Ti4NbN5 (Immm), O substituting for N (site 3 of 3), 10% O by DFT (PBE) => lattice parameter along the a axis 3.031 Å, unit-cell edge length b 4.302 Å, lattice parameter c 15.20 Å, average bond length at the dopant site (6 nearest neighbors) 2.247 Å, per-atom volume change ΔV/V0 0.622 %
orthorhombic ordered SnS1.5Se0.5 (Imm2) by DFT (PBEsol) => lattice parameter along the a axis 7.349 Å, unit-cell edge length b 7.465 Å, lattice parameter c 10.45 Å
trigonal ZrHf2CN2 (P3m1) by DFT (r2SCAN) => lattice parameter along the a axis 3.249 Å, lattice parameter c 7.943 Å
rhombohedral HgCdSTe (R3m) by DFT (PBEsol) => lattice parameter along the a axis 4.375 Å, lattice parameter c 21.48 Å, crystal density 6.615 g/cm3, ⟨dNN⟩ 2.602 Å, shortest interatomic distance d_min 2.510 Å
orthorhombic MoTiN2 (Pmm2) by DFT (r2SCAN) => lattice parameter along the a axis 2.771 Å, unit-cell edge length b 2.865 Å, lattice parameter c 4.946 Å
trigonal Ti2ZrN3 (P-3m1), Nb atom occupying a Zr lattice site (Nb_Zr), 25% Nb by DFT (r2SCAN) => lattice parameter along the a axis 3.070 Å, lattice parameter c 7.549 Å, average bond length at the dopant site (6 nearest neighbors) 2.244 Å, per-atom volume change ΔV/V0 -1.061 %
tetragonal InSc2Y2N5 (I4/mmm) by DFT (PBEsol) => lattice parameter along the a axis 3.325 Å, lattice parameter c 23.19 Å
A15 AuTi3, Ag atom occupying an Au lattice site (Ag_Au), 1 in 8 by DFT (r2SCAN) => lattice parameter along the a axis 5.093 Å, average bond length at the dopant site (12 nearest neighbors) 2.861 Å, per-atom volume change ΔV/V0 0.234 %
chalcopyrite magnesium silicon arsenide (I-42d) by DFT (PBEsol) => lattice parameter along the a axis 5.935 Å, lattice parameter c 10.62 Å, crystal density 3.591 g/cm3, ⟨dNN⟩ 2.425 Å, shortest interatomic distance d_min 2.361 Å; vs measured: a = 5.908, c = 10.6 Å
rhombohedral NbTaLi2O6 (R3), Zr atom occupying a Ta lattice site (Zr_Ta), 1 in 4 by DFT (r2SCAN) => lattice parameter along the a axis 5.152 Å, lattice parameter c 13.94 Å, average bond length at the dopant site (6 nearest neighbors) 2.088 Å, per-atom volume change ΔV/V0 1.322 %
trigonal AgCoAs2 (P-3m1) by DFT (PBE) => lattice parameter along the a axis 3.795 Å, lattice parameter c 5.512 Å, crystal density 7.647 g/cm3, ⟨dNN⟩ 2.492 Å, shortest interatomic distance d_min 2.404 Å
orthorhombic AlGaInSb3 (Imm2), under +2% of biaxial strain in the (100) plane ({100} on the underlying tetragonal axes) by DFT (PBEsol) => lattice parameter along the a axis 4.378 Å, unit-cell edge length b 4.525 Å, lattice parameter c 19.16 Å